Calculated properties

formula; space group; system; method; remark; result; expt.
AlB2P3; P3m1; Pb substituting for Al, 1 in 4; DFT-PBE; doubtful; "net μ_spin per cell 0.325 μ_B; largest on-site spin moment 0.037 μ_B"; -
hcp Al; P63/mmc; neutral Al interstitial, 72-atom cell; DFT-PBEsol; -; average DOS within approximately ±0.4 eV of the Fermi level 0.461 states/eV per atom; -
orthorhombic intermetallic TiW5; Cmmm, #65; (010) slab, 20.2-Å-thick slab; DFT-PBEsol; doubtful: it includes the strain energy of another functional's geometry; surface energy σ 3.5 J m-2; -
Ag2Co2AlGaO6; Pmm2; -; DFT-HSE06; not the ground state; largest on-site spin moment 2.519 μ_B; -
monoclinic LaLu5ScAlO12; Cm, #8; -; MACE-MPA-0+D3(BJ) (machine-learned potential); -; Debye temperature (elastic) 357.8 K; -
Zr3Co2Ni2Si5; Pmm2; -; DFT-PBEsol; -; average DOS within approximately ±0.4 eV of the Fermi level 0.391 states/eV per atom; -
tetragonal intermetallic FeCoPd; I4mm, #107; (100) slab, 4.3-Å-thick slab; DFT-PBE; -; "average DOS within approximately ±0.2 eV of the Fermi level 0.936 states/eV per atom; near-EF spin polarization -65.64 %; largest on-site spin moment 2.959 μ_B"; -
rhombohedral ordered InSe0.5S0.5; R3m, #160; -; PET-MAD-S 1.6+D3(BJ) (machine-learned potential); -; "C44 10.64 GPa; Poisson's ratio (Voigt–Reuss–Hill average) 0.276"; -
hexagonal intermetallic Fe3Sn; P63/mmc, #194; (0001) slab, 6.4-Å-thick slab; WC; -; electron work function 4.4 eV; -
trigonal ordered In0.5Ga0.5N; P3m1, #156; (11-20) slab, 10.1-Å-thick slab; PBE+D4; doubtful: it includes the strain energy of another functional's geometry; surface energy σ 1.6 J m-2; -
MgHg2; C2/m; (001) surface, 13.5 Å film; DFT-PBEsol; doubtful: the cells may differ in a second way, such as a distortion that only some of them made, so their differences needn't come from the stated change; surface energy σ 0.7 J m-2; -
tetragonal HfAgGe (hafnium silver germanide); I4/mmm, #139; neutral native Hf interstitial, 30-atom supercell, elemental reference states; PBE+rVV10L; doubtful: it includes the strain energy of another functional's geometry; E_form 4.3 eV; -
spinel FeCr2S4; Fd-3m, #227; neutral vacant Cr site, 28-atom supercell, elemental reference states; MACE-MPA-0 (machine-learned potential); -; E_form 2.0 eV; -
alpha-Si3N4; P31c; Fe substituting for Si (site 1 of 2), 1 in 12; DFT-PBE; -; "lattice parameter a 7.844 Å; lattice constant c 5.704 Å; doped-site bond distance d_avg, averaged over the 4 nearest neighbours 1.867 Å; volume change per atom 1.857 %"; -
Cd4S3Te; P3m1; -; DFT-r2SCAN; -; cell volume per atom 28 Å^3/atom; -
CaAl2Si2-type BaCd2As2; P-3m1, #164; (10-11) slab, 3.5-Å-thick slab; DFT-HSE06; -; theoretical smallest valence-to-conduction band gap at the same k-point 1.553 eV; bulk BaCd2As2 (P-3m1): band gap = 0.73 eV (powder, photoluminescence)
monoclinic ordered Ga0.2Al0.8As0.6Sb0.4; Cm, #8; Sn incorporated on the Al sublattice (site 4 of 4), sublattice concentration 1/12; DFT-HSE06; doubtful; "net μ_spin per cell 0.500 μ_B; largest on-site spin moment 0.070 μ_B"; -
orthorhombic ordered K0.5Na0.25Li0.25TaO3; Amm2, #38; -; PW91; doubtful; electron effective mass 0.46 m_0; -
trigonal Hf3Se5S; P31m, #157; -; revPBE; -; hole conductivity effective mass (directional harmonic mean) 0.303 m_0; -
rhombohedral TiMn2B6 (titanium manganese boride); R-3m, #166; -; revPBE; -; net magnetization 0.5 μB/atom; -
tetragonal ordered Ba3Si0.5Ge0.5O5; I-42m, #121; -; rigid-ion Morse (force field); -; cell volume per atom 17 Å^3/atom; -
HfFe6Ge6; P6/mmm; (10-11) surface, 11.3 Å film; DFT-PBEsol; not the ground state; "avg. NN distance rNN 2.445 Å; geometric slab thickness excluding atomic radii 10.29 Å; min. internuclear distance 2.311 Å"; -
WSSe; Cm; -; PBE+D3(BJ); -; avg. distance from W to its 6 NNs 2.472 Å; -
NaTl-type LiAl; -; (110) slab, 11.2-Å-thick slab; DFT (LDA); -; average DOS within approximately ±0.2 eV of the Fermi level 0.241 states/eV per atom; -